Computed values

Q: What does PBE+D3(BJ) give for Pt2VSe4Te2 [C2/m] (-0.8% uniaxial strain along [010])?
A: The net magnetic moment μ is 0.2 μ_B/atom.

Task: estimate the TPSS result for CrMn3O6 [R3].
Answer: net magnetic moment μ 0.3 μ_B/atom

Q: What does WC give for CrTi2C2N [I4mm]?
A: The net magnetic moment μ is 0.3 μ_B/atom.

Task: estimate the DFT (PBE) result for FeTaAs [Pnma].
Answer: net magnetic moment μ 0.0 μ_B/atom

Q: What does PW91 give for hexagonal gadolinium oxide [P-3m1]?
A: The net magnetic moment μ is 2.8 μ_B/atom.

Task: estimate the r2SCAN meta-GGA result for bcc cobalt.
Answer: net magnetic moment μ 1.9 μ_B/atom
In the lab, it shows a saturation moment per atom of 1.41 μB (bcc).

Q: What does DFT (PBE) give for VMnAsSb [P3m1] (at 6 GPa)?
A: The net magnetic moment μ is 0.8 μ_B/atom.

Q: What does AM05 give for Ni2CoMn [Pmmm] (-0.5% uniaxial strain along [001])?
A: The net magnetic moment μ is 0.0 μ_B/atom.

Q: What does DFT-LDA give for Ga6Co6Mg [P6/mmm] (remark: doubtful)?
A: The net magnetic moment μ is 0.2 μ_B/atom.

Task: estimate the DFT (PBE) result for NiAs-type MnSe [P63/mmc] (+3% biaxial strain in the (0001) plane).
Answer: net magnetic moment μ 0.0 μ_B/atom

Task: estimate the DFT (PBEsol) result for cubic europium titanate (at 12 GPa).
Answer: net magnetic moment μ 1.4 μ_B/atom
In the lab, EuTiO3 (perovskite, slightly tetragonal at low temperature, I4/mcm) at ambient pressure shows a saturation moment per atom of 1.346 μB (powder, SQUID magnetometry).

Q: What does r2SCAN meta-GGA give for Ga2InNi6Mn3 [P-3m1] (+2.4% biaxial strain in the (0001) plane)?
A: The net magnetic moment μ is 1.2 μ_B/atom.